{"formula": "indium phosphide", "sg": "P-6m2", "lab value": "InP (F-43m): volume = 25.27 Å³/atom (diffraction)", "xc": "GFN1-xTB (tight binding)", "atomic volume [Å3/atom]": 20.8}